PtTe [R3m] | PBEsol | ΔHf: -0.26 eV per atom
CuPt-ordered Ga2PAs [R3m] | LDA | mean atomic volume: 21.2 Å^3/atom
BaSrMgAs2 [Cm] | PBEsol | hole effective mass mh* harmonically averaged over directions: 0.371 m₀ | highest Γ-point phonon frequency of the simulation cell: 270.8 cm^-1 | enthalpy of mixing ΔH_mix from the Cmc21 end members Ba2MgAs2 and Sr2MgAs2: 7.415 meV atom⁻¹
Ca4S3Se [P4/mmm] | r²SCAN (remark: without LO-TO splitting) | top zone-centre optical mode: 286 cm^-1
Ca3Li2Zn2P4 [P-3m1] | PBEsol | mean atomic volume: 18.6 Å^3/atom
Ga2AlPAs2 [P3m1] | PBEsol | elastic constant C13: 36.85 GPa | elastic constant C33: 150.6 GPa | elastic constant C44: 39.08 GPa | Hill-averaged Poisson ratio: 0.253 | empirically estimated Vickers hardness: 6.717 GPa | polycrystalline longitudinal elastic wave velocity vl: 5.540 km s⁻¹
Hf2SnS4Se2 [P3m1] | rVV10 | softest optical mode frequency at q = 0 (negative if unstable): 18.76 cm^-1
ordered MgSe0.5Te0.5 [R3m] | PBEsol | computed minimum direct energy gap: 1.666 eV
Hf2WN3 [Immm] | HSE03+SOC | density of electronic states g(E) within roughly 0.2 eV on either side of the Fermi level: 0.247 states/eV per atom
RuSe2 [C2/m] | HSE06+D3(BJ) (remark: doubtful: the gap is so narrow that the bands may be crossed or inverted) | computed VBM–CBM gap: 0.07 eV [experimental value: RuSe2 (pyrite, Pa-3): optical gap = 1.0 eV (polycrystal)]
cubic antiperovskite Sr3NSb, (001) plane strained biaxially by -3%, remaining dimensions unchanged | HSE12s | computed minimum direct energy gap: 0.728 eV [experimental value: unstrained Sr3NSb (Pm-3m): band gap = 1.15 eV (powder, diffuse reflectance)]
ZnCdHg2S4 [I-4] | PBEsol | B0: 65 GPa